Simulation summary

Crystal	Space group	Case	Theory	Remark	Result	experiment
YZnRhGe$_{2}$	No. 119	neutral Zn monovacancy (V$_{Zn}$), 25-atom host supercell, chemical potentials taken from the elemental phases	r2SCAN+D3(BJ)-ATM	-	formation energy 0.59 eV	-
ordered PbS$_{0.625}$Se$_{0.375}$	No. 2	neutral antisite Se on the Pb sublattice (Se$_{Pb}$) (site 4 of 4), 32-atom host supercell, chemical potentials taken from the elemental phases	PBEsol	-	formation energy 2.26 eV	-
ordered Hf$_{0.2}$Ti$_{0.8}$C	No. 12	neutral Ti monovacancy (V$_{Ti}$) (site 2 of 2), 30-atom host supercell, chemical potentials taken from the elemental phases	HSE06	doubtful: it includes the strain energy of another functional's geometry	formation energy 10.30 eV	-
FeAl	Pm-3m	-	vdW-DF-C09	-	density of states within about 0.4 eV of the Fermi energy 1.173 states/eV per atom; spin polarization P close to the Fermi level -56.51 %; maximum spin magnetic moment on a single atom 0.664 μB	ordered moment = 0 μB (for Fe)
KRbLi2Te2	P4mm	-	PBEsol	-	volume 30.3 Å3/atom	-
NbCo2	P63/mmc	(10-10) surface, 12.2 Å film	r2SCAN	doubtful	surface formation energy 2.60 J/m2	-
GaAl$_{2}$As$_{3}$ (10-10)	No. 186	6.9-Å-thick slab	HSE06	-	surface formation energy 0.66 J/m2	-
Rb4KF5	I4/mmm	(100) surface, 3.9 Å film	HSE06	-	surface formation energy 0.29 J/m2	-